When K2SrZn2O4 [Pnna] is calculated with r2SCAN, the compression modulus is 68 GPa.

We ran r2SCAN on Pd$_{3}$Se$_{8}$ [R-3, no. 148] and found that its compression modulus is 62 GPa.

We ran r2SCAN on Mg$_{4}$GeN$_{4}$ [P-1, no. 2] and found that its compression modulus is 135 GPa.

When cubic lead hafnate [Pm-3m, no. 221] is calculated with r2SCAN, the compression modulus is 179 GPa. When PbHfO3 (orthorhombic perovskite, Pbam) is measured, the bulk modulus is 142 GPa.

We ran r2SCAN+U+rVV10 on TlFeMo$_{2}$O$_{8}$ [P-3, no. 147] and found that its compression modulus is 21 GPa.

When Li$_{11}$Sr$_{3}$ [Immm, no. 71] is calculated with r2SCAN+rVV10, the compression modulus is 13 GPa.

When Ta$_{2}$NbPt$_{3}$ [Pmma, no. 51] is calculated with r2SCAN, the compression modulus is 260 GPa.

We ran r2SCAN+rVV10 on LuBiTe$_{3}$ [R3m, no. 160] and found that its compression modulus is 31 GPa.

We ran r2SCAN+rVV10 on SbAs3Se6 [P21/m] and found that its compression modulus is 27 GPa.

We ran r2SCAN on Sr$_{3}$MnRuO$_{7}$ [Cmcm, no. 63] and found that its compression modulus is 131 GPa.

We ran r2SCAN+rVV10 on Ti$_{3}$CBi [Pm-3m, no. 221] and found that its compression modulus is 138 GPa.

We ran r2SCAN on Ta$_{16}$GeC$_{8}$As$_{7}$ [P-6m2, no. 187] and found that its compression modulus is 233 GPa.

We ran r2SCAN+rVV10 on CrIn$_{15}$Sb$_{8}$P$_{8}$ [C2, no. 5] and found that its compression modulus is 56 GPa.

We ran r2SCAN on Sr$_{6}$UO$_{8}$ [Fm-3m, no. 225] and found that its compression modulus is 87 GPa.

We ran r2SCAN+rVV10 on Mg$_{2}$HgCdS$_{4}$ [Pc, no. 7] and found that its compression modulus is 61 GPa.

We ran r2SCAN on LiCu$_{5}$B$_{12}$O$_{24}$ [I-4, no. 82] and found that its compression modulus is 177 GPa.

When MgSi [P2$_{1}$/m, no. 11] is calculated with r2SCAN, the compression modulus is 65 GPa.

When BaNi$_{12}$B$_{6}$ [R-3m, no. 166] is calculated with LDA, the compression modulus is 199 GPa.

When gamma-tricalcium phosphate is calculated with r2SCAN+rVV10, the compression modulus is 119 GPa. Measurements on it find a bulk modulus of 100.2 GPa (powder, 300 K, synchrotron XRD in diamond-anvil cell to 40 GPa).

When LaCuGe$_{2}$ [Cmcm, no. 63] is calculated with r2SCAN+rVV10, the compression modulus is 92 GPa.

We ran r2SCAN+U on Zn$_{15}$CoV$_{16}$O$_{48}$ [P1, no. 1] and found that its compression modulus is 139 GPa.

When NaWO3 [Pm-3m] is calculated with r2SCAN, the compression modulus is 231 GPa.

We ran PBEsol on ZrCoGa$_{5}$ [P4/mmm, no. 123] and found that its compression modulus is 120 GPa.

We ran r2SCAN on TaVGeC [P-3m1] and found that its compression modulus is 205 GPa.

When Ga2S3 [R-3m] is calculated with r2SCAN+rVV10, the compression modulus is 47 GPa. When Ga2S3 (Cc) is measured, the bulk modulus is 47 GPa (powder, high-pressure X-ray diffraction).

When HfNiAs [Pnma, no. 62] is calculated with r2SCAN, the compression modulus is 179 GPa.

When ilmenite sodium bismuthate [R-3, no. 148] is calculated with r2SCAN+rVV10, the compression modulus is 72 GPa.

We ran r2SCAN on BaSc$_{2}$S$_{4}$ [Pnma, no. 62] and found that its compression modulus is 72 GPa.

When ScAlCO [R-3m, no. 166] is calculated with r2SCAN, the compression modulus is 185 GPa.

When Ta$_{5}$W$_{4}$ [I4/mmm, no. 139] is calculated with r2SCAN+rVV10, the compression modulus is 250 GPa.

We ran r2SCAN on CoIr$_{7}$ [Fm-3m, no. 225] and found that its compression modulus is 349 GPa.

We ran r2SCAN+rVV10 on MgCdTe$_{2}$ [Pmn2$_{1}$, no. 31] and found that its compression modulus is 40 GPa.